Compound	Space group	Case	Method	Theoretical electronic band gap [eV]	measured
Bi2SeSCl2	No. 26	-	PW91	1.70	-
ordered Zr0.5Ti0.5O2	No. 88	-	MS2	3.53	Zr0.5Ti0.5O2 (alloy, Pbcn): band gap 3.65 eV (diffuse reflectance at room temperature)
PbSnO2	P4mm	sheet, 1 layer	r2SCAN meta-GGA	2.97	-
(110)-oriented chalcopyrite magnesium germanium arsenide surface	-	10.6 Å film	HSE06 hybrid DFT	1.53	-
(100)-oriented β-NaFeO2-type zinc germanium nitride surface	-	13.6 Å film	GGA-PBEsol	1.10	bulk ZnGeN2 (Pna21): band gap 3.4 eV (direct)
(0001)-oriented corundum-type indium(III) oxide surface	-	9.8 Å film	GGA-PBEsol	1.28	bulk In2O3 (corundum (α), R-3c): optical gap 3.7 eV
strontium cerate (SrCeO3)	No. 156	-	GGA-PBE	1.90	-
Sn3Se4S2	No. 2	-	HSE06@PBE	1.54	-
(11-20)-oriented K2PtC2 surface	No. 164	7.8 Å film	r2SCAN meta-GGA	0.46	-
zinc-blende cadmium selenide	-	-	HSE06@PBE	1.31	band gap 1.7 eV (sphalerite, 300 K, direct)
(110)-oriented zinc-blende aluminum nitride surface	-	9.3 Å film	HSE06@PBE	3.92	bulk AlN (zincblende, F-43m): band gap 5.34 eV
(10-10)-oriented AgAl surface	No. 166	4.2 Å film	GGA-PBEsol	0.00	-
(001)-oriented beta-iron monoboride surface	No. 62	9.9 Å film	PW91	0.00	bulk FeB (Pnma): band gap 0 eV (a metal, no gap)
In2AlP2As	P3m1	-	GGA-PBE	0.81	-
Sc4AlInN6	Cmmm	-	GGA-PBE	0.48	-
LaCu2Sn2	No. 129	-	DFT-LDA	0.00	-